Calculated properties

BaAg2GeSe3S in P1 | r2SCAN+rVV10 | shear modulus μ: 16.8 GPa | elastic modulus: 44.4 GPa | Poisson's ratio: 0.32 | crystal density: 5.63 g/cm³ | K: 38.4 GPa | universal elastic anisotropy index: 0.70
LaYPd4In2 in P-6m2 | r²SCAN | shear modulus μ: 33.0 GPa | elastic modulus: 89.0 GPa | Poisson's ratio: 0.35 | crystal density: 8.68 g/cm³ | K: 97.4 GPa | universal elastic anisotropy index: 0.08
YCuO3 in Pbcm | r²SCAN | shear modulus μ: 68.0 GPa | elastic modulus: 176 GPa | Poisson's ratio: 0.30 | crystal density: 5.52 g/cm³ | K: 142 GPa | universal elastic anisotropy index: 0.82
ordered Bi2Te0.5S2.5 in C2/m | r2SCAN+rVV10 | shear modulus μ: 16.4 GPa | elastic modulus: 41.1 GPa | Poisson's ratio: 0.25 | crystal density: 6.31 g/cm³ | K: 18.8 GPa | universal elastic anisotropy index: 4.6
GaTeCl in Pnnm | r2SCAN+rVV10 | shear modulus μ: 15.4 GPa | elastic modulus: 37.6 GPa | Poisson's ratio: 0.22 | crystal density: 4.49 g/cm³ | K: 20.2 GPa | universal elastic anisotropy index: 1.3; vs measured: GaTeCl (phase not stated): density = 4.17 g/cm³
Y2Ni2Te in P-6m2 | r²SCAN | shear modulus μ: 30.7 GPa | elastic modulus: 81.9 GPa | Poisson's ratio: 0.34 | crystal density: 6.33 g/cm³ | K: 82.7 GPa | universal elastic anisotropy index: 0.15
Mg3Zr3N in Fd-3m | r²SCAN | shear modulus μ: 55.1 GPa | elastic modulus: 139 GPa | Poisson's ratio: 0.26 | crystal density: 4.58 g/cm³ | K: 96.3 GPa | universal elastic anisotropy index: 0.08
CsCl-type AuZn | r²SCAN | shear modulus μ: 22.8 GPa | elastic modulus: 64.7 GPa | Poisson's ratio: 0.42 | crystal density: 14 g/cm³ | K: 137 GPa | universal elastic anisotropy index: 9.7; vs measured: bulk modulus = 138.4 GPa (single crystal, from measured elastic constants)
C3H19NNa2O12P2 in P-1 | r2SCAN+rVV10 | shear modulus μ: 16.4 GPa | elastic modulus: 42.7 GPa | Poisson's ratio: 0.30 | crystal density: 1.92 g/cm³ | K: 36.2 GPa | universal elastic anisotropy index: 0.51
K2B4O5(OH)4·H2O in P-1 | r²SCAN | shear modulus μ: 14.3 GPa | elastic modulus: 37.5 GPa | Poisson's ratio: 0.31 | crystal density: 2.14 g/cm³ | K: 33.3 GPa | universal elastic anisotropy index: 0.71
LaOTeSe2 in P4/nmm | r²SCAN | shear modulus μ: 29.3 GPa | elastic modulus: 76.3 GPa | Poisson's ratio: 0.30 | crystal density: 6.10 g/cm³ | K: 61.9 GPa | universal elastic anisotropy index: 1.0
Ca2Ni2Rh in Immm | r²SCAN | shear modulus μ: 37.0 GPa | elastic modulus: 96.7 GPa | Poisson's ratio: 0.31 | crystal density: 5.44 g/cm³ | K: 80.6 GPa | universal elastic anisotropy index: 0.86
Hf3Ru3GeSi2 in P-62m | r²SCAN | shear modulus μ: 109 GPa | elastic modulus: 279 GPa | Poisson's ratio: 0.28 | crystal density: 11.3 g/cm³ | K: 209 GPa | universal elastic anisotropy index: 0.18
Sc6MoBi2 in P-62m | r²SCAN | shear modulus μ: 43.7 GPa | elastic modulus: 109 GPa | Poisson's ratio: 0.24 | crystal density: 6.10 g/cm³ | K: 69.8 GPa | universal elastic anisotropy index: 0.17
aluminum sulfide in Cc | r²SCAN | shear modulus μ: 26.4 GPa | elastic modulus: 64.7 GPa | Poisson's ratio: 0.22 | crystal density: 2.29 g/cm³ | K: 38.1 GPa | universal elastic anisotropy index: 1.1; vs measured: Al2S3 (wurtzite, P63mc): density = 2.55 g/cm³
CaZn2F6 in P-31m | r²SCAN | shear modulus μ: 31.6 GPa | elastic modulus: 84.3 GPa | Poisson's ratio: 0.33 | crystal density: 4.06 g/cm³ | K: 82.0 GPa | universal elastic anisotropy index: 0.95